Computed values

Crystal & Symmetry & System & Functional & Remark & Theoretical band gap [eV] & observed \\
\hline
SrHBr & P4/nmm, #129 & (100) surface, 12.5 Å thin film & DFT (r2SCAN) & - & 4.33 & - \\
Ba2SrSi6N2O12 & P3 & - & HSE06@PBE & - & 6.34 & - \\
Mg$_{2}$Zn$_{2}$SiGeO$_{8}$ & Imm2, #44 & - & PBEsol+D3(BJ) & - & 2.24 & - \\
Pb$_{2}$SnSe$_{3}$ & P$\bar{3}$m1, #164 & - & vdW-DF-cx & doubtful: the gap is so narrow that the bands may be crossed or inverted & 0.02 & Pb2SnSe3 (alloy, Fm-3m): band gap = 0.1 eV (film, doped, 2 K, infrared Landau-level magneto-spectroscopy) \\
HfZrTi2O8 & P422 & - & hybrid DFT (HSE06) & - & 4.61 & - \\
hexagonal diamond Si & P63/mmc & - & HSE06@PBE & - & 0.96 & optical gap = 1.2 eV (4H, single crystal) \\
Ba4ZrSnHf2O12 & I4/mmm & - & PBE0@PBE & - & 6.26 & - \\
KRbAu$_{2}$ & Fm$\bar{3}$m, #225 & (110) surface, 11.6 Å thin film & hybrid DFT (HSE06) & - & 0.89 & - \\
BN & Fmm2 & - & PBE0@PBE & - & 5.37 & BN (phase not stated): band gap = 5.9 eV (298 K) \\
Al$_{2}$GaInP$_{4}$(010) & Cm & slab thickness = 5.9 Å & HSE06@PBE & - & 1.19 & - \\
rhombohedral LaGaO$_{3}$ & - & - & PBE0 & - & 5.80 & LaGaO3 (Pnma): band gap = 4.4 eV \\
InAlN2 & I-42d & - & PBE0@PBE & - & 3.13 & Al0.5In0.5N (alloy, wurtzite, P63mc): optical gap = 2.56 eV (film, sputtered on sapphire, degenerate n-type 10^20-10^21 cm-3, Burstein-Moss shifted) \\
beta-BeO & - & (001) surface, 4.0 Å thin film & HSEsol & - & 6.36 & bulk BeO (bromellite, P63mc): band gap = 10.2 eV \\
Sc$_{2}$In$_{2}$AlN$_{5}$ & Imm2, #44 & (010) surface, 9.1 Å thin film & optB88-vdW & - & 1.11 & - \\
Au$_{6}$Cu & R$\bar{3}$m, #166 & (11$\bar{2}$0) surface, 4.4 Å thin film & DFT (PBEsol) & - & 0.00 & - \\
orthorhombic GeSe & - & 2D sheet, layer number N = 1 & HSE06@PBE & - & 1.75 & GeSe (Pnma): band gap = 1.26 eV (nanostructure, 4 layers, diffuse reflectance) \\
In$_{3}$AlGa$_{2}$Se$_{4}$Te$_{2}$ & - & 2D sheet & DFT (PBE) & - & 1.38 & - \\
alpha-quartz SiO$_{2}$ & - & (0001) surface, 5.5 Å thin film & revPBE & - & 3.67 & bulk SiO2 (quartz, P3121): band gap = 9.0 eV (approximate) \\
PbSb2O6-type CaSb$_{2}$O$_{6}$ & - & (11$\bar{2}$0) surface, 10.5 Å thin film & DFT (PBE) & - & 1.76 & bulk CaSb2O6 (layered structure, P-31m): band gap = 3.6 eV \\
TiAl2 & - & (010) film, about 12 Å thick, with Ru for the outermost Al & DFT (PBEsol) & - & 0.00 & - \\
Li$_{4}$ClF$_{3}$ & Pm$\bar{3}$m, #221 & - & DFT (PBE) & - & 7.37 & - \\
LiF & Fm-3m & (110) surface, 10.1 Å film & HSE06@PBE & - & 8.04 & bulk LiF (Fm-3m): band gap = 13.6 eV (direct, at zone centre) \\
PdSb$_{2}$ & C2/c, #15 & (001) surface, 15.0 Å thin film & HSE03 & - & 0.00 & bulk PdSb2 (Pa-3): band gap = 0 eV (a metal, no gap) \\
InGa$_{2}$As$_{3}$ & Imm2, #44 & (010) surface, 18.3 Å thin film & MS2 & - & 0.77 & - \\
NaLiCr$_{2}$F$_{8}$ & Immm, #71 & - & DFT (PBEsol) & - & 1.37 & - \\
HfW$_{2}$TiO$_{8}$ & Cmmm, #65 & - & DFT (PBE) & - & 0.00 & - \\
TaNbC2 & C2/m & (100) surface, 4.4 Å film & DFT (r2SCAN) & - & 0.00 & - \\
Al$_{4}$As$_{3}$Sb & Pmm2, #25 & - & DFT (LDA) & - & 0.89 & - \\
alpha-CsPbI3 & Pm-3m & - & hybrid DFT (HSE06) & - & 2.01 & - \\
Si$_{3}$Ge & C2, #5 & - & DFT (PBE) & - & 1.12 & - \\
MgV2O6 & C2/m & (110) surface, 13.0 Å film & LDA+U & - & 2.37 & - \\
Sb$_{2}$SeTe$_{2}$ & C2/m, #12 & (010) surface, 8.4 Å thin film & hybrid DFT (HSE06) & - & 0.82 & bulk Sb2SeTe2 (alloy, R-3m): band gap = 0.42 eV (98 K, FTIR) \\